rock-salt SrS [Fm-3m] was studied in PBEsol, where its lattice parameter a equals 5.976 angstrom, its theoretical density equals 3.724 g cm⁻³, its avg. NN distance r_NN equals 2.988 angstrom and its mean nearest-neighbour (NN) distance of strontium for a coordination number of 6 equals 2.988 angstrom. Experiment gives SrS (Fm-3m) a = 6 Å (rock-salt) and a density of 3.7 g/cm³ (cubic, 288 K).

Within PBEsol, defect chalcopyrite Ga2HgTe4 is found to have a computed smallest direct gap of 0.716 eV.

TiZrVC2 [R3m] was studied in PBEsol, where its theoretical density equals 5.812 g cm⁻³, its avg. NN distance r_NN equals 2.114 angstrom, its lattice parameter a equals 3.097 angstrom, its lattice parameter c equals 22.08 angstrom and its average nearest-neighbor distance at the 3-coordinate Zr site equals 2.201 angstrom.

tetragonal Ag2B2CY [I4/mmm, tetragonal] was studied in PET-OMat-S (machine-learned potential) (remark: without LO-TO splitting), where its maximum zone-center phonon frequency (no LO-TO splitting) equals 1455 cm^-1.

Within PBEsol, zinc-blende GaAs [F-43m] (-1.5% biaxial strain in the (111) plane) is found to have a frequency of the lowest Γ-point optical mode (negative values denote imaginary frequencies) of 271.8 cm^-1, an orientation-averaged phonon thermal conductivity at 300 K of 37.86 W m⁻¹ K⁻¹, a κ_L perpendicular to c at 300 K of 37.71 W m⁻¹ K⁻¹, a c-axis κ_lat at 300 K of 38.14 W m⁻¹ K⁻¹ and an average lattice thermal conductivity of the isotopically pure crystal at 300 K of 38.75 W m⁻¹ K⁻¹. Experiment gives unstrained GaAs (F-43m) a thermal conductivity of 0.46 W/(cm K) (300 K), a thermal conductivity of 46 W/(m K) (typical value) and a thermal conductivity of 0.46 W/(cm K) (high resistivity).

CuAu-ordered AlAs2Ga was studied in LDA, where its volume per atom equals 22.2 A^3/atom.

Within PBEsol, rhombohedral Ba2LaTaO6 (barium lanthanum tantalum oxide) [R-3, rhombohedral] is found to have a lattice parameter a of 6.123 angstrom, a lattice parameter c of 14.66 angstrom, a theoretical density of 7.229 g cm⁻³ and an avg. NN distance r_NN of 2.173 angstrom.

Within r2SCAN, hexagonal Be [P63/mmc, hexagonal] (+1.5% (10-10) biaxial strain) is found to have a density of electronic states g(E) within roughly 0.2 eV on either side of the Fermi level of 0.058 states/eV per atom, a Drude plasma energy ħω_p averaged over directions of 5.685 eV, a product of resistivity and electron mean free path, averaged over directions of 20.43 10⁻¹⁶ Ω m², a strain energy per atom of 3.647 meV atom⁻¹ and a half-trace of the in-plane stress tensor (compression negative) of 4.854 GPa.

Within PBEsol, α′-Ag3In (-0.5% (001) biaxial strain) (remark: doubtful: the k-mesh, or the interpolation on it, may be too coarse) is found to have a volume per atom of 17.8 A^3/atom. When unstrained Ag3In (Pm-3m) is measured, the volume is 17.79 Å³/atom (diffraction).

Within PBE, hawleyite (CdS) (P = 6 GPa) is found to have a hole effective mass (harmonic mean over directions) of 0.298 mₑ. In the lab, CdS (P63mc) at ambient pressure shows a hole mass of 0.8 m_e (300 K).

tetragonal HfMoTi2N4 (hafnium molybdenum titanium nitride) [I-4m2, tetragonal] was studied in PET-MAD-S 1.6 (machine-learned potential) (remark: without LO-TO splitting), where its maximum zone-center phonon frequency (no LO-TO splitting) equals 568 cm^-1.

beta-CSi (P = 20 GPa) was studied in PBE, where its CBM effective mass equals 0.29 mₑ. Experiment gives CSi (zincblende, F-43m) at ambient pressure an electron mass of 0.31 m_e.

Within LDA, TaTiAl6 [Cmmm] is found to have a bulk modulus K of 132 GPa.

trigonal Ru-Ir compound RuIr [P-3m1, trigonal] was studied in optB88-vdW, where its density of electronic states g(E) within roughly 0.2 eV on either side of the Fermi level equals 0.918 states/eV per atom and its Fermi-surface average of v_F equals 5.126 10⁵ m/s.

Within PET-OMAD-S (machine-learned potential), tetragonal Ta-Mo compound TaMo2 [I4/mmm, tetragonal] (remark: without LO-TO splitting) is found to have a maximum zone-center phonon frequency (no LO-TO splitting) of 266 cm^-1.

BaSi4 [I4/mmm] was studied in PBEsol, where its Drude plasma energy ħω_p averaged over directions equals 6.697 eV, its bare in-plane plasma frequency ω_p,ab equals 7.470 eV, its Drude plasma energy ħω_p along the c axis equals 4.788 eV, its product of resistivity and electron mean free path, averaged over directions equals 10.57 10⁻¹⁶ Ω m², its basal-plane resistivity scaling figure of merit (ρ_0λ) equals 9.012 10⁻¹⁶ Ω m² and its (ρλ)_c equals 16.14 10⁻¹⁶ Ω m².